Computed values

L12 Pd3Fe; EAM (force field); shear modulus (VRH average): 58.64 GPa; Young's modulus (Voigt–Reuss–Hill average): 160.0 GPa; elastic tensor component C11: 242.2 GPa; elastic tensor component C12: 174.0 GPa; elastic tensor component C44: 84.30 GPa; Hill-averaged Poisson ratio: 0.364 [measured: C11 206 GPa (L12 ordered (Cu3Au type), 80 K), C44 90 GPa (L12 ordered (Cu3Au type), 80 K)]
tetragonal Pb2ZrNbO6 (#123); DFT (PBE); volume: 14.2 Å^3/atom
hexagonal beryllium (Be) (#194); rSCAN; calculated bandgap: 0.00 eV [measured: band gap 0 eV (a metal, no gap)]
trigonal Ga2PSb (#156), same cell size and shape as In2PSb; DFT (LDA) (remark: without LO-TO splitting); ω_max(Γ): 269 1/cm
monoclinic NaScZn4N4 (#10); PW91; calculated bandgap: 0.94 eV
Zr2Ti2NbN5 (C2/m), -3% biaxial strain in the (001) plane, other dimensions held; DFT (r2SCAN); nearest-neighbor distance averaged over all atoms: 2.120 Å; shortest Ti nearest-neighbour distance: 2.068 Å; distance from Ti to its farthest first-shell neighbor: 2.161 Å
tetragonal strontium aluminum tantalate (Sr2AlTaO6) (#123); TPSS; calculated bandgap: 1.15 eV
orthorhombic Mn2NiGaAl4 (#47); DFT (PBEsol); electronic DOS in a window of about ±0.2 eV centered on the Fermi energy: 0.482 states/eV per atom; spin polarization P close to the Fermi level: -18.28 %; maximum local spin moment: 2.504 μB